Formula, Space group, Case, Functional, Remark, Computed band gap Eg [eV], measured
ordered Mg₀.₅Zn₀.₅S₀.₂₅Te₀.₅Se₀.₂₅, Pm, -, TPSSh, -, 1.7, -
TiRu₂P₂, I4/mmm, -, GGA-PBEsol, -, 0.0, -
TaNb₅As₂P₄, Imm2, (001)-plane biaxial strain: -2%, vdW-DF3-opt2, -, 0.0, -
Hf₂ZrNbN₄, P4mm, -, HSE, -, 0.0, -
ordered Sn₀.₂₅Si₀.₇₅, Imm2, uniaxial [001] strain of +1.6%, r²SCAN+rVV10, -, 0.2, -
Li3Sb, Fm-3m, +1% biaxial strain in the (001) plane, PBE0, -, 1.7, "unstrained Li3Sb (β, Fm-3m): band gap = 1.25 eV"
Cu2ZnSiS2Te2, C2, -, GGA-PBEsol, -, 0.7, -
Y₂C₃N₆, C2/m, -, HSE, -, 3.6, -
La3BiS3, C2/m, -, HSE, -, 1.3, -
V₄WRu, Cmmm, -, HSE, -, 0.0, -
α-As₂Te₃, C2/m, (001)-plane biaxial strain: -1%, HSE06+D3, -, 0.7, "unstrained As2Te3 (monoclinic, C2/m): band gap = 1.0 eV (0 K)"
BiCuOS, P4/nmm, -, WC, -, 0.5, "band gap = 1.1 eV (tetragonal ZrCuSiAs type, powder, 300 K, UV-Vis diffuse reflectance)"
ZrVBr₆, P-31m, pressurized to 4.5 GPa, r²SCAN+D3(BJ), -, 0.9, -
BeCdZn₂S₄, Cm, -, MGGAC, -, 3.2, -
RbK2LaBr6, R3, +1% biaxial strain in the (0001) plane, DFT-LDA, -, 4.2, -
Mo₃Al₅, Fmm2, -, HSEsol, -, 0.0, -
CaMg3Te4, P-43m, -, GW (G0W0 from r²SCAN), -, 3.9, -
Ag3VTe4, P-43m, -, M06, -, 1.9, -
β-GaN, -, uniaxial [111] strain of +0.75%, r²SCAN, -, 2.1, "unstrained GaN (zincblende, F-43m): band gap = 3.3 eV (0 K)"
LaIr₃Zn₂, P6/mmm, -, r²SCAN, -, 0.0, -
ordered CuSn₀.₅Si₀.₅O₃, Pmm2, "+0.75% shear, axes [100] and [010]", HSE, not the ground state, 2.7, -
Ti₅Ge, Cmmm, at the lattice parameters of Ti₅Sn, HSE, -, 0.0, -
C₂Cl₄S₂, P2₁/c, pressurized to 6 GPa, evGW0@PBEsol, -, 4.7, -
CuAl₄, P-6m2, -, rSCAN, -, 0.0, -
Ca5VO6, C2/m, -, r²SCAN, not the ground state, 1.3, -
1T-SnSe2, P-3m1, -, HSE06+D3(BJ), -, 1.3, band gap = 1.0 eV
Nb2CoIr3, C2/m, -, HSE, -, 0.0, -
1T-HfSe₂, P-3m1, uniaxial [11-20] strain of -1.6%, r²SCAN+rVV10, -, 0.6, unstrained HfSe2 (P-3m1): band gap = 1.13 eV
Sr₂MgCu, Cmmm, -, HSE, -, 0.0, -
ordered In₀.₅Ga₀.₂₅Al₀.₂₅Te, C2, -, GGA-PBEsol, -, 0.2, -
Pb3HgSTe3, R3m, -, DFT-LDA, -, 0.0, -
Ga₃P₂As, P3m1, -, GGA-PBEsol, -, 1.2, -